Calculated properties

## hexagonal PtS2 (P63mc), biaxially strained by +0.8% in the (0001) plane
LDA results
atomic volume: 18 Å³ per atom
measured: unstrained PtS2 (P-3m1): volume = 18.26 Å³/atom (diffraction)